Sm2Ti2O5S2 (I4/mmm): theory against experiment

Lattice constant c: calculated: PBEsol 22.84 Å; rev-vdW-DF2 23.07 Å; PBE0 23.07 Å; HSE06+D3 22.77 Å; rVV10 23.41 Å; PBE 23.22 Å; r2SCAN 23.13 Å; HSE06 23.07 Å; BEEF-vdW 23.42 Å; LDA 22.64 Å; revPBE 23.43 Å; vdW-DF3-opt2 23.03 Å; r2SCAN+D3 23.02 Å; PBE+D3 23.01 Å | lab: 22.964 Å (diffraction)